Calculated properties

Ca2MnBiO6 (C2/m), (010) surface, 8.3 Å film; r2SCAN+rVV10 (remark: not the ground state); surface energy 1.31 J/m2
In7P3As4 (R3m), neutral V_In (site 2 of 7), supercell size: 42 atoms; r2SCAN; largest spin moment on one atom 0.455 μB
VW2GeSi5 (I4mm), Mo substituting for V, 1 in 4; optB86b-vdW; density of states within about 0.4 eV of the Fermi level 0.247 states/eV per atom
LiNbIrAl (F-43m); rev-vdW-DF2 (remark: doubtful: it includes the strain energy of another functional's geometry); formation energy -0.67 eV/atom
TiSi7C8 (Cm), neutral V_C (site 4 of 8), relative to the pure elements, supercell of 32 atoms; PET-OMat-S+D3(BJ) (machine-learned potential); formation energy 3.13 eV
Te (Pm-3m); LDA; volume 30.4 Å³/atom [observed: Te (P3121): volume 33.94 Å³/atom (diffraction)]
W2MoSe2Te4 (P3m1), neutral Mo vacancy, 36-atom cell, from the pure elements; LDA (remark: doubtful: it includes the strain energy of another functional's geometry); formation energy 3.19 eV
Hg2PoTe (P4/mmm); r2SCAN; lattice constant a 4.367 Å; lattice constant c 6.171 Å
Cr2Mn3Al (P4/mmm); r2SCAN; density of states within about 0.4 eV of the Fermi level 0.642 states/eV per atom
ilmenite CdSnO3 (R-3), Fe substituting for Sn, 1 in 8; PBEsol; theoretical widest gap near the Fermi level 1.219 eV; theoretical gap between filled and empty levels 0.000 eV [observed: undoped CdSnO3 (ilmenite, R-3): band gap 3.07 eV]
LiCa2ReO6 (C2/m), neutral V_O (2-fold site), supercell size: 40 atoms; MVS; theoretical widest gap near the Fermi level 1.752 eV; theoretical gap between filled and empty levels 0.000 eV
BaY2O4 (Cmcm), Cl_O (next to 2 Y), 1 in every 16 substituted; PBEsol; theoretical widest gap near the Fermi level 2.742 eV; theoretical gap between filled and empty levels 0.000 eV
Ga2Al3P3Sb2 (Imm2), neutral Ga-on-P antisite (next to 4 Al), 30-atom cell, from the pure elements; HSE06 (remark: doubtful: it includes the strain energy of another functional's geometry); formation energy 3.17 eV
Sn3Se4 (R-3m), free-standing 2D crystal, 2-layer stack; HSE12s (remark: doubtful); work function 5.24 eV
VFePt2 (Pmmn); r2SCAN (remark: doubtful); density of states within about 0.2 eV of the Fermi level 0.487 states/eV per atom; spin polarisation near the Fermi level -12.44 %; largest spin moment on one atom 2.995 μB
CrZrCN (R3m), Hf substituting for Zr, 14.3% Hf; PBEsol (remark: not the ground state); density of states within about 0.4 eV of the Fermi level 0.567 states/eV per atom; spin polarisation near the Fermi level 48.32 %; net spin moment of the cell 15.11 μB; largest spin moment on one atom 1.982 μB
Y3AgZn2 (P4/mmm), (101) surface, 10.1 Å film; vdW-DF2 (remark: doubtful: it includes the strain energy of another functional's geometry); surface energy 1.05 J/m2
VSnSSe3 (Pm), sheet, 1 layer; r2SCAN; density of states within about 0.2 eV of the Fermi level 0.342 states/eV per atom; spin polarisation near the Fermi level 57.12 %; largest spin moment on one atom 1.295 μB
Pt8Ag (I4/mmm); EAM (force field); volume 15.6 Å³/atom
(110)-oriented CoPt2Pd surface (P4/mmm), 7.6 Å thick; PBEsol; magnetic moment 0.73 μB/atom
WSi4C5 (R3m), V substituting for W, 1 in 4; vdW-DF-cx (remark: doubtful: it includes the strain energy of another functional's geometry); substitution energy -0.96 eV
Sc4In2O (I4/mmm); r2SCAN+D3(BJ)-ATM; volume 20.2 Å³/atom
(110)-oriented ScNbCo2 surface (P4/mmm), 8.6 Å thick; r2SCAN; density of states within about 0.2 eV of the Fermi level 0.675 states/eV per atom; spin polarisation near the Fermi level 18.53 %; largest spin moment on one atom 1.268 μB
Ti3NbRu4 (P4/mmm); PET-MAD-S 1.6 (machine-learned potential); bulk modulus 165 GPa